Simulation summary

At the PBE0 level, AlGa3P4 (P-43m) (on the lattice of AlIn3P4) shows a calculated bandgap energy of 2.41 eV.
According to PBEsol, cubic ordered Sn0.75Si0.25C (P-43m) (P-42m atomic arrangement) (remark: doubtful: it includes the strain energy of another functional's geometry) has an E − E(P-43m ordering) of 0.002 meV per atom.
According to WC, tetragonal TiCu (P4/nmm) (biaxial ε∥ = -1.5%, (001) plane) has a density of states N(E) averaged over approximately EF ± 0.2 eV of 0.575 states/eV per atom and a mean carrier speed at the Fermi energy of 4.105 10⁵ m/s.
According to PBE+D3, In2GaAlO6 (R3) has a ΔEf of -1.97 eV per atom.
At the PET-OMat-S (machine-learned potential) level, white tin (elemental tin) shows a volume of 28.5 Å³/atom. As measured, it has a volume of 27.05 Å³/atom (diffraction).
According to LDA, tetragonal Ba3HfTi2O9 (P4/mmm) (at a pressure of 9 GPa) (remark: doubtful) has a directional harmonic mean hole mass ⟨1/mh*⟩⁻¹ of 1.128 m0.
According to PBE, tetragonal Na2MnZnSb2 (P-4m2) (biaxial ε∥ = +3%, (001) plane) has a volume of 25.4 Å³/atom.
At the PBEsol level, TiMo2AlCo8 (P3m1) shows a density of states N(E) averaged over approximately EF ± 0.4 eV of 1.418 states/eV per atom, an electron spin polarization in an energy window around EF of -4.79 % and a largest local magnetic moment (spin contribution) of 0.845 Bohr magnetons.
According to PBEsol, rhombohedral ordered Hg0.4Mg0.6S0.8Se0.2 (R3m) (biaxial ε∥ = +1%, (0001) plane) (remark: doubtful: the gap is so narrow that the bands may be inverted) has an average electron effective mass of 0.08 m0.
At the PBEsol level, rhombohedral InBSb2 (R3m) shows a ΔEf of 0.44 eV per atom.
At the GFN1-xTB (tight binding) level, trigonal Ge5Si (P3m1) (biaxial ε∥ = -1%, (0001) plane) shows an elastic strain energy of 2.285 meV per atom and a mean in-plane stress (negative in compression) of -1.522 GPa.
According to MACE-MPA-0 (machine-learned potential), rhombohedral CoZnO3 (R-3) (uniaxial strain ε = -1% along [0001]) has an elastic strain energy of 0.505 meV per atom and a uniaxial stress (tension positive) of -1.697 GPa.
According to PBE, monoclinic Cd5HgS3Se3 (Cm) has a volume of 28.5 Å³/atom.
At the rev-vdW-DF2 level, hexagonal zinc(II) sulfide (P6_3/mmc) (remark: doubtful: it includes the strain energy of another functional's geometry) shows a ΔE relative to P63mc (form 1) of 301.0 meV per atom.
According to PBEsol, wurtzite cadmium(II) telluride (P6_3mc) has a ΔEf of -0.38 eV per atom. As measured, CdTe (F-43m) has a formation enthalpy of -102.6 kJ/mol (298 K).
According to PBE+D3(BJ), orthorhombic CdZn5Te6 (Amm2) has a density of 5.396 g/cm^3, a mean nearest-neighbor separation of 2.561 Å, an a-axis lattice constant of 7.157 Å, a cell length b of 4.469 Å, a unit cell dimension c of 23.19 Å and a Te-site bond distance averaged over the first neighbor shell of 2.566 Å.